Calculated properties

Task: estimate the r2SCAN result for a (110)-oriented surface of Rh$_{3}$CoGa$_{4}$ (P4/mmm) (10.5 Å thick film) (remark: doubtful).
Answer: net magnetic moment 0.04 μB per atom

Task: estimate the r2SCAN result for a (101)-oriented surface of Ti$_{4}$Ru$_{5}$Sn (P4/mmm) (9.0 Å thick film).
Answer: density of states within about 0.2 eV of the Fermi level 0.411 states/eV per atom

Q: What does EAM (force field) give for NiPtAg$_{4}$Cu$_{10}$ (Pm)?
A: The shear modulus (Hill average) is 31.29 GPa, the Young's modulus (Hill average) is 86.40 GPa, the highest zone-centre vibration of the computed cell is 260.0 cm⁻¹, the energy of mixing from NiAg2Cu5 and PtAg2Cu5 in the R3m structure is 0.189 meV/atom, the Poisson's ratio (Hill average) is 0.381 and the longitudinal speed of sound in a polycrystal is 3.999 km/s.

Task: estimate the r²SCAN+rVV10 result for ZrTiSe4 (P2/m).
Answer: lattice constant a 6.112 Å, lattice constant b 3.674 Å, lattice constant c 6.367 Å and β of the conventional cell 90.04 °

Task: estimate the HISS result for a (010) film of Fe$_{2}$Zr$_{3}$Si$_{4}$ (approximately 8 Å thick, indexed in the ordered unit cell, with Cu on the outermost Fe sites).
Answer: density of states within about 0.2 eV of the Fermi level 0.317 states/eV per atom

Task: estimate the r²SCAN+D3(BJ) result for a sheet of TiCl$_{2}$ (C2/m) (2-layer-thick film).
Answer: cleavage energy 0.30 J/m²

Q: What does HSE06 give for a (001)-oriented surface of YAuSi (Pnma) (11.6 Å thick film) (remark: doubtful: it includes the strain energy of another functional's geometry)?
A: The surface energy is 1.69 J/m².

Q: What does LDA give for a substitutional Sb impurity at the S site (SbS) (site 2 of 3) in CaPS$_{3}$ (P2$_{1}$/c) (1 out of 24)?
A: The calculated widest gap near the Fermi level is 1.789 eV and the calculated gap between filled and empty levels is 0.156 eV.

Task: estimate the HSE06 result for a (110)-oriented surface of β-Sr$_{2}$GeN$_{2}$ (7.3 Å thick film).
Answer: ionization potential 2.93 eV

Task: estimate the vdW-DF-cx result for a (010)-oriented surface of Nb$_{2}$Ni$_{2}$GeSi (Pmc2$_{1}$) (14.2 Å thick film) (remark: doubtful: it includes the strain energy of another functional's geometry).
Answer: surface energy 2.71 J/m²

Task: estimate the PET-OMAD-S (machine-learned potential) result for Au$_{4}$Ag$_{3}$ (Immm).
Answer: formation energy -0.05 eV per atom

Q: What does LDA give for As substituting for Se (site 1 of 3) in Cd4Hg2S3Se3 (Pmm2) (1 in 6)?
A: The substitution energy is 1.83 eV.

In experiments on CuGaO2 (R-3m), the band gap is 2.55 eV (powder, optical absorption).
Task: estimate the GW (G₀W₀@r²SCAN) result for delafossite CuGaO$_{2}$ (R-3m).
Answer: calculated widest gap near the Fermi level 2.290 eV and calculated gap between filled and empty levels 2.290 eV

Q: What does PBEsol give for Fe$_{4}$Co$_{2}$PdNi (P4mm) (remark: doubtful)?
A: The density of states within about 0.4 eV of the Fermi level is 0.932 states/eV per atom and the spin polarisation near the Fermi level is -61.25 %.

Task: estimate the r2SCAN result for Sc4GeC2Bi (P-6m2).
Answer: density of states within about 0.4 eV of the Fermi level 0.276 states/eV per atom

Task: estimate the HISS result for a (10-10)-oriented surface of Pt$_{2}$Pd$_{7}$ (P-62m) (13.1 Å thick film).
Answer: calculated band gap 0.00 eV

Task: estimate the r2SCAN result for a (001)-oriented surface of Hf$_{4}$TaN$_{4}$ (I4/m) (9.1 Å thick film).
Answer: mean distance to the nearest neighbour 2.179 Å, distance between the film's outermost nuclei 6.960 Å and shortest distance between two atoms 2.156 Å

Task: estimate the MS0 result for neutral antisite Si on the Ga sublattice (SiGa) in PtGaSi (P4/nmm) (supercell of 24 atoms).
Answer: density of states within about 0.4 eV of the Fermi level 0.277 states/eV per atom

Task: estimate the PBEsol result for CdMgZn$_{4}$O$_{6}$ (Cm).
Answer: hole mass (harmonic mean over directions) 0.499 m_e and energy of mixing from CdZn5O6 and CdMg5O6 in the Cm structure -0.969 meV/atom

Q: What does PBEsol give for NbRuP (Pnma)?
A: The density of states within about 0.4 eV of the Fermi level is 0.428 states/eV per atom.

Q: What does r2SCAN give for Pd3PtSn8 (Pm-3m)?
A: The density is 8.868 g/cm³, the mean distance to the nearest neighbour is 2.812 Å, the lattice constant a is 6.496 Å, the mean distance from Pt to its 8 nearest neighbours is 2.815 Å and the mean distance from Pd to its 8 nearest neighbours is 2.812 Å.

Q: What does BEEF-vdW give for a substitutional W impurity at the Fe site (WFe) in MnFe$_{2}$Al (I4/mmm) (1 out of 16) (remark: doubtful: the moment doesn't fit the electron count, so bands are partly filled on this k-mesh)?
A: The net spin moment of the cell is 1.099 μB and the largest spin moment on one atom is 2.257 μB.

Task: estimate the PBEsol result for a substitutional Ag impurity at the Zn site (AgZn) (site 3 of 3) in Zn$_{3}$Mo$_{2}$O$_{9}$ (P2$_{1}$/m) (1 out of 6).
Answer: net spin moment of the cell 1 μB and largest spin moment on one atom 0.440 μB

Task: estimate the r2SCAN result for CuPd$_{7}$Ag$_{10}$ (Cm) (middle dopant pair) (remark: doubtful: the reference from which the result counts may be unsound).
Answer: interaction energy of the pair (negative for attraction) 0.070 eV

Task: estimate the SevenNet-l3i5 (machine-learned potential) result for Fe$_{5}$Co$_{3}$PdNi (P4mm) (remark: without LO-TO splitting).
Answer: highest zone-center phonon frequency 335 cm⁻¹

Q: What does HSE06 give for a neutral vacant C site (Va$_\text{C}$) (site 1 of 2) in V$_{4}$C$_{3}$ (Cmmm) (28-atom host supercell, V-rich regime) (remark: doubtful: it includes the strain energy of another functional's geometry)?
A: The formation energy is 0.91 eV.

Task: estimate the r²SCAN+D3(BJ) result for a neutral vacant Zn site (VZn) in ZrTiZn$_{4}$ (F-43m) (24-atom simulation cell, with respect to the elemental phases).
Answer: formation energy 1.97 eV

Task: estimate the LDA result for a (10-10) film of Nb$_{6}$CN$_{2}$ (approximately 9 Å thick, indexed in the ordered unit cell, with Ti on the outermost Nb sites).
Answer: work function 3.28 eV

Task: estimate the r2SCAN result for Ti$_{6}$RuCo$_{3}$Cu$_{2}$ (P4mm) (remark: doubtful).
Answer: density of states within about 0.4 eV of the Fermi level 0.724 states/eV per atom, spin polarisation near the Fermi level 22.38 % and largest spin moment on one atom 1.509 μB

Task: estimate the HSE06 result for a (10-10)-oriented surface of Sc$_{2}$Co$_{3}$Si (P6$_{3}$/mmc) (12.9 Å thick film).
Answer: work function 3.66 eV

Task: estimate the PBEsol result for Tl$_{4}$ZnHgSn$_{2}$S$_{8}$ (P2).
Answer: formation energy -0.38 eV per atom

In the lab, undoped In2S3 (I41/amd) shows a band gap of 2.1 eV.
Q: What does HSE06 give for a neutral In vacancy (site 2 of 2) in In2S3 (Fddd) (40-atom cell)?
A: The calculated widest gap near the Fermi level is 1.706 eV and the calculated gap between filled and empty levels is 0.000 eV.